First-principles data

r²SCAN predicts that tetragonal Ti₅AlGeSi₈ (space group I4₁/a) has a volume per atom of 14 Å^3/atom.
As measured, MnWO4 (P2/c) has a volume of 11.53 Å³/atom (diffraction). r²SCAN predicts that wolframite-type manganese(II) tungstate has a volume per atom of 11 Å^3/atom.